Calculated properties

crystal, space group, system, functional, remark, result, observed
gadolinium copper oxide (Gd2CuO4), I4/mmm, uniaxially strained by -1.5% along [001], PBE, -, lattice constant a 3.920 Å; lattice constant c 11.79 Å; density 8.099 g/cm³; mean distance to the nearest neighbour 2.145 Å; shortest distance from Cu to its first shell of neighbours 1.960 Å; longest distance from Cu to its first shell of neighbours 1.960 Å, "unstrained Gd2CuO4 (tetragonal, I4/mmm): a = 3.89, c = 11.85 Å"
Cr2Ti5N7, C2/m, "ordered, space group C2/m, 33% unlike pairs", PBE, -, density of states within about 0.4 eV of the Fermi level 0.418 states/eV per atom; spin polarisation near the Fermi level -2.40 %; largest spin moment on one atom 2.472 μB, -
carborundum (SiC), P6_3/mmc, -, LDA, -, theoretical smallest direct gap 0.847 eV, "SiC (3C, F-43m): smallest direct gap 5.8 eV (X5v-X1c critical point transition, assigned with band calculation, reflectivity)"
TaNbO5, Pm, at 12 GPa, HSE06@PBE, -, theoretical band gap 4.63 eV, -
SnAgIn3, Cm, -, PBE, -, formation energy 0.04 eV per atom, -
Mn3PdNi4, Cmmm, -, PBE, doubtful, density of states within about 0.2 eV of the Fermi level 0.762 states/eV per atom; spin polarisation near the Fermi level 13.03 %, -
FeHgF4, I4/mcm, -, PBE+U, -, "theoretical gap between filled and empty bands at the mesh's k-points, which can be wider than the band gap (0 if under 0.1 eV) 0.65 eV", -
Li2F, P-3m1, -, PBE, -, volume 12.3 Å³ per atom, -
CoRuSi4, R-3m, external pressure of 2.5 GPa, PBEsol, -, volume 13.4 Å³ per atom, -
Ti6O, P-31m, -, PBEsol, -, lattice constant a 5.050 Å; lattice constant c 4.691 Å; density 4.859 g/cm³; mean distance to the nearest neighbour 2.071 Å, "a = 5.13, c = 4.74 Å (diffraction)"
RbSbRu2O6, P4/mmm, -, PBE, -, formation energy -0.96 eV per atom, -
MoWO6, P4/mmm, external pressure of 12 GPa, r2SCAN, -, volume 13.0 Å³ per atom, -
Cr2PAs, Pmn2_1, -, MACE-MPA-0 (machine-learned potential), without LO-TO splitting, highest zone-center phonon 319 cm⁻¹, -
In5YN6, P2/m, lattice fixed to that of YSc5N6, LDA (VWN), -, theoretical smallest direct gap 0.562 eV, -
MoSi3C4, P3m1, -, optB88-vdW, -, density of states within about 0.2 eV of the Fermi level 0.257 states/eV per atom, -
Al4Se3S, P3m1, -, PBE, -, electron effective mass 0.48 electron masses, -
Bi2SbAsSe3Te3, -, freestanding sheet, PBE, -, theoretical smallest direct gap 0.964 eV, -
In4O4SeTe, C2/m, lattice fixed to that of Bi4O4SeTe, PBE, -, mean distance to the nearest neighbour 2.482 Å; mean distance from the In site to its 4 nearest neighbours 2.245 Å, -
barium zirconium oxide (BaZrO3), P4mm, external pressure of 8 GPa, rSCAN, -, theoretical band gap 3.82 eV, "BaZrO3 (perovskite, Pm-3m) at ambient pressure: band gap 5.0 eV (powder, optical spectroscopy)"
zirconium(IV) carbide (ZrC), Fm-3m, lattice fixed to that of TaC, PBE, -, density of states within about 0.2 eV of the Fermi level 0.133 states/eV per atom, -
In2EuAs2, P6_3/mmc, uniaxially strained by +2% along [1-100], r2SCAN, doubtful, density of states within about 0.2 eV of the Fermi level 0.084 states/eV per atom; spin polarisation near the Fermi level 90.29 %, -
zinc-blende GaP, F-43m, -2% biaxial strain in the (110) plane, PW91, -, electron effective mass 0.38 electron masses, "unstrained GaP (zincblende, F-43m): electron mass 0.35 m_e"
ZnPbSe2, -, "freestanding sheet, biaxial in-plane strain ε = +3%", LDA, -, "energy relative to the unstrained cell 15.96 meV/atom; mean in-plane stress, positive in tension 2.366 N/m", -
Cs2HBr, P4/mmm, -, PBE, -, volume 36.3 Å³ per atom, -
MoWSe2Te2, P3m1, -, GLLB-SC, -, hole mass (harmonic mean over directions) 1.055 m_e, -
In4Se3S, P3m1, -1.5% (0001) biaxial strain, PBE+D3(BJ), -, strain normal to the (0001) plane 0.977 %, -
MgCd2SnO4, Amm2, +1% uniaxial strain along [010], MACE-MPA-0+D3(BJ) (machine-learned potential), doubtful: it relaxed to a cell whose proportions differ from the given one's by over 8%, volume 14.7 Å³ per atom, -
AlGaIn2O6, Cm, -, MACE-MPA-0 (machine-learned potential), -, bulk modulus 101 GPa, -
Ni5CoSi2Ge, Amm2, -, PBEsol, -, formation energy -0.49 eV per atom, -
B2 CoFe, Pm-3m, -, PBE, -, density of states within about 0.2 eV of the Fermi level 0.691 states/eV per atom; mean Fermi velocity 3.971 10⁵ m/s; spin polarisation near the Fermi level -54.46 %; shear modulus (Hill average) 93.54 GPa; Young's modulus (Hill average) 241.1 GPa; elastic constant C11 265.0 GPa, -
HgCu2SiTe4, C2, -, LDA, -, energy relative to the I-42m order 16.20 meV/atom, -
HfTiS2Se2, -, "sheet, +0.5% uniaxial strain along a shortest lattice vector", PBEsol, -, "energy relative to the unstrained cell 0.093 meV/atom; uniaxial stress, positive in tension 0.329 N/m", -